First-principles data

At the r2SCAN level, ZnIrF₇ in Imma shows a calculated least direct gap of 0.81 eV.
At the HSE06 level, Ba₅Mg₂Th₂O₁₁ in I4/mmm shows a calculated least direct gap of 3.75 eV.
According to HSE06, Cr₂SbAsO₆ in R3 has a calculated least direct gap of 4.27 eV.
According to HSE06, cubic Rb₃Bi has a calculated least direct gap of 0.66 eV.
At the HSE06 level, BiCdO₂I in P4/mmm shows a calculated least direct gap of 2.30 eV. In the lab, BiCdO2I (alloy, I4/mmm) shows a band gap of 2.52 eV (nanostructure, optical absorption edge).
At the optB86b-vdW level, Cs3TlTeS in P21/m shows a calculated least direct gap of 1.97 eV.
According to HSE06, ZnMnSe2 in Pmc21 has a calculated least direct gap of 2.92 eV.
According to PBE, NiMn₂Cl₆ in C2/m has a calculated least direct gap of 0.58 eV.
According to HSE06, K2PtI2F2 in Immm has a calculated least direct gap of 1.54 eV.
According to r2SCANh, CsLu₃O₅ in Pnma has a calculated least direct gap of 4.97 eV, a density of 8.25 g/cm³ and an energy above competing phases of -4 meV/atom.
According to HSE06, Ga₇Te₈I₅ in Pm has a calculated least direct gap of 0.97 eV.
At the r2SCAN level, EuSeO₃ in Ama2 shows a calculated least direct gap of 0.22 eV.
According to r2SCANh, TlSe-type TlInS₂ has a calculated least direct gap of 1.69 eV and a density of 6.11 g/cm³. Experiment gives TlInS2 (monoclinic layered, C2/c) a smallest direct gap of 2.28 eV (300 K, optical measurements).
At the HSE06 level, Ag₂SnTe₂ in P2/c shows a calculated least direct gap of 0.67 eV.
At the HSE06 level, Sr₃PbTe₄ in P4/mmm shows a calculated least direct gap of 1.83 eV.
At the HSE06 level, LiSrTaO4 in P4/nmm shows a calculated least direct gap of 3.96 eV.
According to HSE06, KBiCdO₄ in P2₁/m has a calculated least direct gap of 2.25 eV.
According to HSE06, Cs2TlCuF6 in Fm-3m has a calculated least direct gap of 2.33 eV and a density of 5.59 g/cm³.
According to r2SCAN, Ba₂ScOsO₆ in P4/mmm has a calculated least direct gap of 0.55 eV.
According to HSE06, BeInAsTe in Pmn2₁ has a calculated least direct gap of 1.96 eV.
At the HSE06 level, CsRbSr₂F₆ in R3 shows a calculated least direct gap of 7.97 eV.
At the HSE06 level, Ag₃BiS₃ in P-1 shows a calculated least direct gap of 1.94 eV.
At the HSE06 level, CsPaF₆ in Cmme shows a calculated least direct gap of 6.27 eV.
According to r2SCANh, Cs₂AgF₆ in I4/mmm has a calculated least direct gap of 1.69 eV and a density of 4.37 g/cm³.